DFT results

Cu₂ZnSnS₄ (No. 121), +1.5% uniaxial strain along [100] | PBEsol | lowest Γ-point phonon frequency excluding acoustic modes (imaginary reported as negative): 72.11 1/cm | orientation-averaged phonon thermal conductivity at 300 K: 12.85 W/mK | κ_lat ⊥ c at 300 K: 13.56 W/mK | lattice thermal conductivity in the c direction at 300 K: 11.43 W/mK | mean phonon thermal conductivity κ_ph at 300 K, excluding phonon-isotope scattering: 13.11 W/mK; vs measured: unstrained Cu2ZnSnS4 (I-42m): thermal conductivity 3 W/(m K) (300 K, measured total conductivity of a poor electrical conductor)